First-principles data

MS0 gives Pt2Cu3Ag3 [Fmmm] a volume of 14.2 Å³ per atom.
PBEsol gives MgZn2SeTe2 [P3m1] (remark: without LO-TO splitting) a highest zone-center phonon of 310 cm⁻¹.
HSE06 predicts that MnCoAl [P4/nmm] (remark: doubtful; without LO-TO splitting) has a highest zone-center phonon of 296 cm⁻¹.
LDA predicts that AgTaSe3 [Cmcm] has a density of states within about 0.2 eV of the Fermi level of 0.082 states/eV per atom.
SG4 predicts that YTaN2O [Ima2] has a theoretical band gap of 1.00 eV. Experimentally, YTaN2O (alloy, Pnma) has a band gap of 2.1 eV (diffuse reflectance).
r²SCAN gives Ag3TeO4F [P-43m] a density of 6.268 g/cm³, a mean distance to the nearest neighbour of 2.118 Å, a lattice constant a of 5.211 Å and a mean distance from the Te site to its 4 nearest neighbours of 1.833 Å.
MACE-MPA-0 (machine-learned potential) predicts that MoRu3 [I4/mmm] has a volume of 14.5 Å³ per atom.
r²SCAN-L gives Al2Si2O7 [C2/m] a theoretical band gap of 5.81 eV.